Volume: calculated and measured

### orthorhombic Cu4O(AsO4)2
| source | value | notes |
|---|---|---|
| r²SCAN | 12.19 Å³/atom | calculated |
| r2SCAN+U | 12.24 Å³/atom | calculated |
| measured | 12.16 Å³/atom | diffraction |
| measured | 12.16 Å³/atom | diffraction |

### rock-salt RbH
| source | value | notes |
|---|---|---|
| HSE06 | 27.27 Å³/atom | calculated |
| PBE0 | 27.23 Å³/atom | calculated |
| r²SCAN | 27.06 Å³/atom | calculated |
| measured | 27.35 Å³/atom | 298 K, diffraction |
| measured | 27.50 Å³/atom | diffraction |

### K3Au3Sb2 (R-3m)
| source | value | notes |
|---|---|---|
| PBE | 31.79 Å³/atom | calculated |
| LDA | 27.09 Å³/atom | calculated |
| r²SCAN | 30.56 Å³/atom | calculated |
| measured | 29.83 Å³/atom | diffraction |

### A15 V3Sn (Pm-3n)
| source | value | notes |
|---|---|---|
| PBEsol | 14.71 Å³/atom | calculated |
| PBE | 15.27 Å³/atom | calculated |
| HSE06 | 14.8 Å³/atom | calculated |
| measured | 15.44 Å³/atom | diffraction |